Calculated properties

Within LDA+U, CdSnCu2O4 in C2 is found to have a largest local magnetic moment (spin contribution) of 0.638 Bohr magnetons.
Na6CrP4 in P63mc was studied in PBE, where its largest local magnetic moment (spin contribution) equals 0.000 Bohr magnetons.
VHfNbO6 in Cm was studied in PBE, where its largest local magnetic moment (spin contribution) equals 1.785 Bohr magnetons.
Within r²SCAN, glaserite-type Na3FeP2O8 is found to have a largest local magnetic moment (spin contribution) of 4.200 Bohr magnetons.
CdMnTe2 in P3m1 was studied in LDA (remark: not the ground state), where its largest local magnetic moment (spin contribution) equals 4.718 Bohr magnetons.
Experiment gives unstrained MnS (α, Fm-3m) an ordered moment of 5 μB (for Mn, 4.2 K). MnS in I-4m2 (-2% biaxial strain in the (001) plane) was studied in HSE06, where its largest local magnetic moment (spin contribution) equals 4.362 Bohr magnetons.
Within BLYP, Bi2FeAlS6 in R3 is found to have a largest local magnetic moment (spin contribution) of 3.469 Bohr magnetons.
Within SCAN, AgCrSSe in R3m (external pressure of 1.5 GPa) is found to have a largest local magnetic moment (spin contribution) of 3.014 Bohr magnetons.
As measured, CdCr2S4 (Fd-3m) has an ordered moment of 3 μB (normal cubic spinel, single crystal, for Cr, 2 K, SQUID magnetometry). cadmium chromium sulfide thiospinel was studied in LDA (VWN), where its largest local magnetic moment (spin contribution) equals 2.818 Bohr magnetons.
In experiments on NiCO3 (R-3c), the ordered moment is 1.9 μB (for Ni, at 4.5 K, by neutron diffraction, on a powder). NiCO3 in R-3c was studied in PBE+U, where its largest local magnetic moment (spin contribution) equals 1.800 Bohr magnetons.
Within HSE06@PBE, KMoAl2F6 in Fm-3m is found to have a largest local magnetic moment (spin contribution) of 2.433 Bohr magnetons.
Within PBE, MgNiO2 in C2/m (+0.75% (001) biaxial strain) (remark: doubtful) is found to have a largest local magnetic moment (spin contribution) of 1.451 Bohr magnetons, a strain-induced change in total energy of 1.072 meV/atom and an average in-plane stress (tensile positive) of 2.437 GPa.